Calculated properties

| Formula | Space group | System | Theory | Remark | Highest-frequency Γ mode without LO–TO splitting [1/cm] | expt. |
|---|---|---|---|---|---|---|
| CsHO | Cmc2_1 | (001)-plane biaxial strain: -3% | HSE06 | without LO-TO splitting | 3720 | - |
| Mg2Zn2S3Te | Amm2 | at 4 gigapascals | r2SCAN | without LO-TO splitting | 422 | - |
| VGeAs | I4mm | - | optB88-vdW | without LO-TO splitting | 226 | - |
| Cd5S2Te3 | Imm2 | - | PET-OMat-S+D3(BJ) (machine-learned potential) | without LO-TO splitting | 264 | - |
| FeCo2Sb | I4/mmm | - | CHGNet 0.3.0 (machine-learned potential) | without LO-TO splitting | 171 | - |
| Ba5SSe4 | Immm | - | PET-OMat-S (machine-learned potential) | without LO-TO splitting | 187 | - |
| In2SnTeO8 | Cmmm | at 4 gigapascals | MACE-MPA-0+D3(BJ) (machine-learned potential) | without LO-TO splitting | 746 | - |
| KN3 | R-3m | - | BLYP+D3(BJ) | without LO-TO splitting | 2022 | KN3 (I4/mcm): highest zone-centre phonon = 2030 cm⁻¹ (powder, IR spectroscopy) |
| D022 VNi3 | I4/mmm | +1.12% shear strain between [100] and [001] | PET-OMat-S (machine-learned potential) | without LO-TO splitting | 268 | - |
| Ti4WNi3 | P4/mmm | - | r2SCAN | without LO-TO splitting | 319 | - |
| ε-InSe | - | - | r2SCAN+D3(BJ) | without LO-TO splitting | 229 | highest zone-centre phonon = 226 cm⁻¹ (Raman scattering) |
| MgZn3Se4 | R3m | - | HSE06 | without LO-TO splitting | 319 | - |